DFT results

- GeH2Cl2 (Cmc2_1, No. 36): rev-vdW-DF2 magnetization M 0.00 μB per atom
- Na3W2Mo2O13 (I4/mmm): DFT-r2SCAN volume 12.3 Å³/atom
- chalcopyrite AgAlS2: r²SCAN+rVV10 magnetization M 0.00 μB per atom
- ordered Cs0.5Na0.5Te (P6_3/mmc, No. 194): DFT-HSE06 calculated bandgap energy 1.08 eV
- Sr(NH3)2Cl2 (C2/m, No. 12): r²SCAN+rVV10 magnetization M 0.00 μB per atom
- Mn5Co2PtAs2 (P42/mmc): DFT-r2SCAN volume 14.2 Å³/atom
- TlInS2 (P3_121, No. 152): r²SCANh volume 29.9 Å³/atom [measured: TlInS2 (P63/mmc): volume = 23.63 Å³/atom (diffraction)]
- BaCo4Se4 (I4/m), double counting: fixed, kelvin: 600: PBEsol+DMFT at 600 K with a fixed double counting, paramagnetic calculated paramagnetic-phase band gap from dynamical mean-field theory 0.0 eV, m*/m_DFT from DMFT 2.2, DMFT-calculated electronic heat capacity coefficient per f.u. 56.0 mJ/(mol K²), largest PM-state long-lived site magnetic moment along one axis calculated with DMFT 0.8 μB, maximum instantaneous local moment along a single axis (DMFT) 1.65 μB
- UBC (Pnma), compare: structure: LDA against the same structure LDA energy relative to the lower-energy structure reported for its trial 20 meV per atom
- Ba2CoSi2O7 (P-42_1m, No. 113): r²SCAN+U maximum on-site magnetic moment 2.54 μB, saturation magnetisation μ_0M_s 0.00 T, lowest energy among non-FM spin configurations, referenced to FM -3 meV per magnetic atom
- UTi2O6 (C2/m, No. 12): DFT-PBE volume 12.6 Å³/atom [measured: volume = 12.45 Å³/atom (diffraction)]
- CuAuI2 (I-42d): r²SCAN+D3 heat of formation 0.00 eV per atom
- SrMgZnN2 (P3m1, No. 156): DFT-r2SCAN electronic part of the relative permittivity at the r²SCAN level 6.21
- Hg4SF2 (Fmm2, No. 42): r²SCAN+D4 volume 21.0 Å³/atom
- Zn2Mn3CrO8 (C2/m, No. 12): r²SCAN+rVV10 volume 10.4 Å³/atom
- KTlI2 (I4_1/amd, No. 141): DFT-r2SCAN magnetization M 0.00 μB per atom
- CaZnMn2O4 (Cmmm, No. 65): PBE+U volume 11.7 Å³/atom
- Cs2NaGaF6 (Fm-3m): DFT-PBEsol thermal pressure coefficient at 300 K (PBEsol) 3.93 MPa/K
- TaIr7 (Fm-3m, No. 225): DFT-r2SCAN volume 14.5 Å³/atom
- Heusler ScAu2Al: DFT-PBE volume 17.9 Å³/atom
- Y4Zr3O12 (P-1): DFT-PBEsol volume 13.0 Å³/atom
- LiCuIn2Se4 (I-4): DFT-HSE06 calculated direct band gap 1.57 eV [measured: LiCuIn2Se4 (alloy, I-42d): band gap = 1.5 eV]
- YIr3B2 (P6/mmm): DFT-PBE magnetization M 0.00 μB per atom
- Mn9Be4Al3 (I4/mmm): DFT-r2SCAN magnetization M 1.18 μB per atom